DFT results

Compound & Space group & Case & Functional & Result & observed \\
\hline
Mg$_{14}$Ti$_7$O$_{12}$N$_9$ & P3m1, #156 & - & r2SCAN meta-GGA & reflectance difference between polarizations at 555 nm 3 points & - \\
GaAlGeSiAs$_2$ & P3m1, #156 & - & an optimally tuned hybrid (PBE-based) & short-range HFX fraction α$_{SR}$ (tuned) 25.5 %; quadratic spread of the Wannier function used to tune the functional 3.51 Å² & - \\
LiVO$_3$ & R3c, #161 & - & r2SCAN meta-GGA & highest piezoelectric coupling k² for thickness-longitudinal vibration 38.8 %; maximum longitudinal piezoelectric strain coefficient 92.3 pC/N; largest e$_{33}$ over all crystal orientations 3.74 C m⁻²; max. clamped-film piezoelectric constant e31,f 6.17 C m⁻²; maximum piezoelectric voltage constant g$_{33}$ 166.0 mV m/N; max. harvester FoM e$_{31}$,f²/ε 77.5 GPa & - \\
AgInS$_2$ & P-4m2, #115 & - & r2SCAN+rVV10 & V/N 24.2 A^3/atom & AgInS2 (R-3m): volume 19.76 Å³/atom (diffraction) \\
NaGeB$_3$ & Pnnm, #58 & temperature: 300 & r2SCAN meta-GGA & lattice contribution to the thermal conductivity at room temperature, maximized over direction (Boltzmann equation, r2SCAN functional) 3.23 W/m-K; directionally averaged lattice thermal conductivity κ$_l$ at room temperature for a monoisotopic composition (Peierls–Boltzmann equation, r2SCAN) 2.91 W/m-K; relative weight of four-phonon processes in the scattering of heat-conducting phonons at room temperature (r2SCAN Boltzmann transport) 15.6 %; thermal-conductivity-weighted median phonon mean free path at room temperature from r2SCAN BTE calculations 7.2 nm; κ$_L$ along a at room temperature (BTE, r2SCAN) 3.23 W/m-K; r2SCAN lattice thermal conductivity κ$_L$ in the b direction at room temperature from the phonon Boltzmann equation 1.81 W/m-K & - \\
AgAuSb$_2$Te$_2$ & Cc, #9 & temperature: 300, bands: hse06, carriers: holes, doping: 19 & AMSET without the carriers' screening of phonons (r2SCAN's bands fitted to HSE06's, with spin-orbit coupling) & Fröhlich scattering rate for holes in the pristine material at room temperature 6.9 per ps; Seebeck coefficient calculated with AMSET at room temperature and a hole concentration of 10¹⁹ cm⁻³ 318 μV/K & - \\
YRh$_2$Si$_2$ & I4/mmm, #139 & - & r2SCAN meta-GGA & shear modulus 96 GPa; tensile modulus 242 GPa & - \\
InIr$_3$S$_6$ & Pc, #7 & spin polarisation off & r2SCAN+rVV10 & crystal density 8.68 g/cm3; cohesive energy E$_c$ 4.87 eV atom⁻¹ & - \\
Ba$_3$Bi$_2$O & Pbam, #55 & (120) surface plane & r2SCAN+rVV10 & specific surface energy 0.61 J/m2 & - \\
SrCaAlVO$_6$ & F-43m, #216 & - & r2SCAN meta-GGA & V/N 10.6 A^3/atom & - \\
SrGa2 & P6/mmm & - & r2SCAN meta-GGA & net magnetization 0.00 Bohr magnetons per atom & - \\
AuSbTe & C2/m, #12 & (001) surface plane & r2SCAN+rVV10 & specific surface energy 0.48 J/m2 & - \\
Mg$_3$InAsSe$_3$ & R3m, #160 & (11-23) surface plane & r2SCAN meta-GGA & specific surface energy 0.69 J/m2 & - \\
GdMnNi2Cu2 & Cmmm & - & phonons alone in PBEsol, with the spins held in order, at 300 K & resistivity due to electron-phonon scattering at room temperature 14.70 μΩ-cm; phonon-limited electron mean free path at room temperature 14.7 nm & - \\
Be2PoSe & I-42d & - & HSE06 hybrid DFT & V/N 20.6 A^3/atom & - \\
CsDySb2Te5 & Pnma & - & r2SCAN+rVV10 & V/N 37.3 A^3/atom & - \\